* SiO$_{2}$ (C2/c, monoclinic), ε = +1.6% along [001], all other strain components zero: BKS (force field) (remark: doubtful: it relaxed to a cell whose proportions differ from the given one's by over 8%) E$_{strained}$ − E$_{unstrained}$ 0.880 meV atom⁻¹, applied uniaxial stress (σ > 0 for tension) 1.324 GPa
* GaAlO$_{3}$ (R3m, rhombohedral): r²SCAN volume 10 Å^3/atom
* Ba$_{2}$PbHf$_{3}$O$_{9}$ (P4/mmm, tetragonal): GGA-PBE effective mass of electrons 0.90 m_0
* Sn2PbSi (P-4m2), on the lattice of Sn2GeSi: LDA (remark: without LO-TO splitting) top zone-centre optical mode 374 1/cm
* Ca$_{4}$CrRe$_{2}$O$_{12}$ (R$\bar{3}$m, rhombohedral): PBE+U calculated E$_{g}$ sampled on the k-grid (possibly larger than the full-zone gap, set to 0 when less than 0.1 eV) 0.00 eV
* Nb$_{2}$O$_{5}$ (I4/mmm, tetragonal): GGA-PBE (remark: doubtful: it includes the strain energy of another functional's geometry) E$_{f}$ -2.6 eV per atom; vs experiment: Nb2O5 (high-temperature form, P2/m): formation enthalpy = -454 kcal/mol, or -2.812 eV/atom (298 K)
* GaAs, +6.75% shear, axes [110] and [001]: Tersoff (force field) min. optical phonon freq. at Γ (imag. as negative) 345.3 1/cm
* NiMoP2 (P63/mmc), -1.2% uniaxial strain along [0001]: GGA-PBEsol volume 13 Å^3/atom
* NaFe$_{5}$O$_{8}$ (R$\bar{3}$m, rhombohedral): PBE+U E$_{f}$ -1.7 eV per atom
* TiSi$_{5}$C$_{6}$ (P31m, trigonal): GFN1-xTB (tight binding) (remark: doubtful) directional harmonic mean hole mass ⟨1/m$_{h}$*⟩⁻¹ 3.295 m_0
* 2H-WSe$_{2}$, (0001) biaxial strain, ε$_{∥}$ = +2%, ε$_{⊥}$ = 0: PBE+D3(BJ) (remark: without LO-TO splitting) top zone-centre optical mode 301 1/cm; vs experiment: unstrained WSe2 (P63/mmc): highest zone-centre phonon = 310 cm⁻¹ (resonant Raman scattering)
* Al$_{2}$SeS, 2D sheet: LDA ionization potential 6.1 eV
* Cu$_{5}$ClBr$_{4}$ (I4/mmm, tetragonal): GGA-PBE volume 19 Å^3/atom
* WS$_{2}$ (P6$_{3}$/mmc, hexagonal), biaxially strained by +2.4% in the (0001) plane: GFN1-xTB (tight binding) E$_{strained}$ − E$_{unstrained}$ 13.95 meV atom⁻¹, average in-plane stress (tensile positive) 5.249 GPa
* Sr$_{2}$CuO$_{3}$ (Immm, orthorhombic), biaxially strained by -2.4% in the (001) plane: PBE+D3 mean density of states in a window of roughly ±0.2 eV centred on E$_{F}$ 0.127 states/eV per atom
* LiMg$_{7}$ (P$\bar{6}$m2, hexagonal): PET-OMat-S (machine-learned potential) B$_{0}$ 31 GPa
* Sr2Fe2O5 (P4/mmm), no spin: GGA-PBEsol mean density of states in a window of roughly ±0.2 eV centred on E$_{F}$ 1.489 states/eV per atom
* PdS$_{2}$ (Pbca, orthorhombic), (001) biaxial strain, ε$_{∥}$ = -2.4%, ε$_{⊥}$ = 0: vdW-DF-C09 (remark: doubtful: it relaxed to a cell whose proportions differ from the given one's by over 8%) mean density of states in a window of roughly ±0.4 eV centred on E$_{F}$ 0.307 states/eV per atom, E$_{strained}$ − E$_{unstrained}$ 18.04 meV atom⁻¹, average in-plane stress (tensile positive) -7.219 GPa
* LiBiO3 (R-3c), on the lattice of LiNbO3: SevenNet-0 (machine-learned potential) C44 64.43 GPa
* HfScW$_{2}$Mo$_{2}$ (Imm2, orthorhombic): GGA-PBEsol mean density of states in a window of roughly ±0.2 eV centred on E$_{F}$ 0.699 states/eV per atom
* ScVSi$_{2}$ (Pmma, orthorhombic), 2.5 GPa: MACE-MPA-0 (machine-learned potential) volume 15 Å^3/atom
* ScZrIr$_{4}$ (F$\bar{4}$3m, cubic): PET-OMat-S (machine-learned potential) (remark: without LO-TO splitting) top zone-centre optical mode 249 1/cm
* smithsonite (ZnCO$_{3}$) (R$\bar{3}$c, rhombohedral), 20 GPa: GW (G₀W₀@PBE) calculated E$_{g}$ (direct) 7.426 eV
* LiPt2Sn (P63/mmc): GGA-PBE volume 18 Å^3/atom
* hexagonal close-packed Y: GGA-PBEsol volume 31 Å^3/atom; vs experiment: volume = 33.18 Å³/atom (diffraction)
* NbMoN$_{2}$ (P$\bar{3}$m1, trigonal): MACE-MPA-0 (machine-learned potential) polycrystalline shear modulus in the Voigt-Reuss-Hill approximation 176.3 GPa, Young's modulus (Voigt–Reuss–Hill average) 458.8 GPa, C11 599.0 GPa, C12 274.8 GPa, C13 221.6 GPa, C33 848.3 GPa
* InVP2I2 (P-6m2): PBE+D3(BJ) volume 25 Å^3/atom
* SrCaO2 (R-3m): LDA (remark: without LO-TO splitting) top zone-centre optical mode 465 1/cm
* RbKNb$_{2}$O$_{6}$ (P4/mmm, tetragonal): GGA-PBE calculated E$_{g}$ 1.5 eV
* HfTaMoC$_{3}$ (C2/m, monoclinic): r²SCAN mean density of states in a window of roughly ±0.4 eV centred on E$_{F}$ 0.369 states/eV per atom
* Fe2Co2Pd3Ni (P2/m): PET-OMat-S (machine-learned potential) B$_{0}$ 141 GPa
* Na4Co2O5 (P21/c): PBE+U a 5.922 angstrom, b 5.766 angstrom, lattice parameter c 9.011 angstrom, conventional unit cell angle β 106.8 °